DFT results

When Fe4Ni (001) [I4/mmm] (14.2 Å thick) is calculated with PBE, the vacuum work function is 3.88 eV.

We ran PBEsol on Bi2Pd (100) [I4/mmm] (8.4 Å thick) and found that its vacuum work function is 4.30 eV.

We ran LDA on B2Mo3 (100) [P4/mbm] (9.0 Å thick) and found that its vacuum work function is 4.37 eV.

When epsilon-NTa (10-10) [P-62m] (16.5 Å thick) is calculated with PBE, the vacuum work function is 4.37 eV. In the lab, NTa (phase not stated) shows a work function of 4.3 eV (film, approximate, gate metal).

When a sheet of MnPSe3 [R-3] (1 layer) is calculated with rev-vdW-DF2 (remark: not the ground state), the vacuum work function is 5.02 eV.

We ran revPBE on the (100) surface of PdSeS [Pca21] (11.5 Å film) and found that its vacuum work function is 4.47 eV.

When the (10-10) surface of HfZr2CN2 [P-3m1] (8.4 Å film) is calculated with PBE, the vacuum work function is 3.69 eV.

We ran PBE on a (11-20)-oriented slab of Bi (t ≈ 12 Å, outermost Bi atoms replaced with Sn) and found that its vacuum work function is 3.96 eV.

We ran PBEsol on the (100) surface of TiAu3 [I4/mmm] (8.5 Å film) and found that its vacuum work function is 4.74 eV.

When the (111) surface of Mg3Bi [Pm-3m] (7.9 Å film) is calculated with PBE+D3(BJ), the vacuum work function is 3.96 eV.

When the (100) surface of VMoPt4 [C2/m] (16.8 Å film) is calculated with LDA, the vacuum work function is 5.36 eV.

We ran WC on the (10-10) surface of ZrN [P63/mmc] (8.2 Å film) and found that its vacuum work function is 2.63 eV. In the lab, ZrN (Fm-3m) shows a work function of 3.9 eV.

We ran AM05 on Cu3Au-type HfRh3 (111) (9.1 Å thick) and found that its vacuum work function is 4.34 eV.

When a (10-10)-oriented slab of BaS3Ta (t ≈ 12 Å, outermost S atoms replaced with Te) is calculated with PBE, the vacuum work function is 3.50 eV.

We ran r²SCAN on Co2MoTa (110) [Pmmm] (8.6 Å thick) and found that its vacuum work function is 4.83 eV.

When the (110) surface of TiFe [Pm-3m] (4.1 Å film) is calculated with PBEsol, the vacuum work function is 4.34 eV.

We ran PBEsol on bct In (101) (13.5 Å thick) and found that its vacuum work function is 3.96 eV. Experiment gives In (I4/mmm) a work function of 4.16 eV.

When HfN2Ti (001) [Pmmn] (15.8 Å thick) is calculated with LDA, the vacuum work function is 3.23 eV.

When a 2D slab of MoReSe4 [Cm] (2-layer) is calculated with rev-vdW-DF2, the vacuum work function is 4.42 eV.

We ran PBEsol on B27 SiTi (010) (9.1 Å thick) and found that its vacuum work function is 3.98 eV.

We ran PBEsol on Mo2W3 (110) [C2/m] (8.4 Å thick) and found that its vacuum work function is 4.32 eV.

When Cu2Ni (110) [Fm-3m] (5.6 Å thick) is calculated with r²SCAN, the vacuum work function is 4.85 eV.

When a sheet of MoWTe4 is calculated with PBE, the vacuum work function is 4.51 eV.

We ran PBEsol on B2FeNi (010) [P21/m] (4.5 Å thick) (remark: doubtful) and found that its vacuum work function is 5.31 eV.

We ran vdW-DF-cx on the (11-20) surface of CoCu [P-6m2] (6.2 Å film) and found that its vacuum work function is 4.41 eV.

When a 2D slab of Nb2SeTe3 is calculated with PBEsol, the vacuum work function is 5.12 eV.

When Ag2O2Pd (100) [Immm] (9.2 Å thick) is calculated with PBE, the vacuum work function is 4.80 eV.

When the (10-10) surface of hcp Co [P63/mmc] (8.6 Å film) is calculated with PBE, the vacuum work function is 4.73 eV. In the lab, Co (P63/mmc) shows a work function of 5 eV (UPS).

We ran PBE on CNNb2 (11-20) [R-3m] (6.3 Å thick) and found that its vacuum work function is 3.78 eV.

When Ge2SbV (11-20) [R3m] (5.5 Å thick) is calculated with LDA+SOC, the vacuum work function is 4.44 eV.

When a sheet of alpha-AuSe [C2/m] (1 layer) is calculated with PBE+D3(BJ), the vacuum work function is 4.92 eV.

We ran PBEsol on rock-salt LaSb (001) [Fm-3m] (13.1 Å thick) and found that its vacuum work function is 3.86 eV.